Calculated properties

Crystal  Symmetry  System  Functional  Remark  Result  measured
In2RuAlO6  No. 148  -  MACE-MPA-0 (machine-learned potential)  -  heat of formation -1.74 eV/atom  -
ordered PbS0.625Se0.375  No. 8  ordering with Cm symmetry, 50% of pairs unlike  PBEsol  -  average volume per atom 26.7 A^3/atom  -
YWP3  Cmcm  -  r²SCAN  -  density of electronic states g(E) within roughly 0.2 eV on either side of the Fermi level 0.233 states/eV per atom  -
coesite (SiO2)  C2/c  +1.6% biaxial strain in the (010) plane, other dimensions held  r²SCAN  -  mh* (harmonic average over directions) 4.251 m_0; ΔE vs. the undeformed cell 4.459 meV per atom; avg. in-plane stress (+ = tension) 4.482 GPa  -
Zn3S2Se  No. 115  -  HSE06  -  calculated smallest valence-to-conduction band gap at the same k-point 2.873 eV; median energy of optical transitions 7.106 eV  -
Co3PdNi4  No. 25  -  HSE06  doubtful: it includes the strain energy of another functional's geometry  heat of formation -0.06 eV/atom  -
Ta2RuPt  Cmmm  -  SevenNet-0 (machine-learned potential)  -  average volume per atom 16.4 A^3/atom  -
MgMn2SeTe2  Immm  -  HSEsol  not the ground state  magnetic moment 1.67 Bohr magnetons per atom  -
α2-trititanium aluminide  -  (10-10) biaxial strain, ε = -1.2%  r²SCAN  -  ΔE vs. the undeformed cell 3.410 meV per atom; avg. in-plane stress (+ = tension) -2.804 GPa  -
Ti6RhPd  No. 200  -  OFR2  doubtful: the average over energy may be far from the value at the Fermi level itself, and can even change the other way  density of electronic states g(E) within roughly 0.2 eV on either side of the Fermi level 1.411 states/eV per atom  -
PdSBr  No. 12  (001) biaxial strain, ε = +1.5%  HSE12  -  calculated VBM–CBM gap 1.70 eV  -
Ruddlesden-Popper dibarium stannate  -  [110] axis strained uniaxially by +2%  PBEsol  -  median energy of optical transitions 8.026 eV; ΔE vs. the undeformed cell 2.751 meV per atom; applied uniaxial stress (σ > 0 for tension) 2.857 GPa  -
scheelite hafnium germanate  -  (110) biaxial strain, ε = +2.4%  HSE06  -  calculated smallest valence-to-conduction band gap at the same k-point 5.996 eV; median energy of optical transitions 11.23 eV  -
PtIn2  I4/mcm  on the lattice of RhIn2  r²SCAN  -  B0 90 GPa  -
BaCo2Ge  No. 194  at 1.5 gigapascals  PBEsol+DMFT  -  largest screened d-shell local moment in the paramagnetic phase 0.486 Bohr magnetons; largest instantaneous d-shell moment m_inst 1.423 Bohr magnetons; quasiparticle mass renormalisation 1.772  -
Pt3Fe4  No. 146  -  r²SCAN+rVV10  -  magnetic moment 1.86 Bohr magnetons per atom  -
PbGeAs2  No. 122  -  WC  -  average volume per atom 26.1 A^3/atom  -
ordered Sc0.6In0.2Al0.2N  No. 160  (10-10) biaxial strain, ε = +0.75%  PBEsol  -  calculated VBM–CBM gap 0.82 eV  -
tetragonal rutile tin(IV) oxide  -  -  TASK  -  calculated VBM–CBM gap 2.76 eV  band gap 3.6 eV (tetragonal)
dipotassium monoxide  No. 136  -  QSGW  -  calculated smallest valence-to-conduction band gap at the same k-point 3.853 eV  -
elemental nitrogen  No. 12  at 1.5 gigapascals  GLLB-SC  doubtful: the differences between the cells may be largely numerical noise or rounding  conduction-band effective mass 1.83 m_0  -
FeZn2Al6  No. 189  (0001) biaxial strain, ε = +0.5%  rMS-RPBEl  -  density of electronic states g(E) within roughly 0.2 eV on either side of the Fermi level 0.398 states/eV per atom  -
HfW2Se4Te2  P3m1  -  r²SCAN  doubtful: it includes the strain energy of another functional's geometry  heat of formation -0.54 eV/atom  -
neptunium(III) chloride  No. 176  [0001] axis strained uniaxially by +1%  PBEsol  -  average volume per atom 24.1 A^3/atom  unstrained NpCl3 (P63/m): volume 25.36 Å³/atom (diffraction)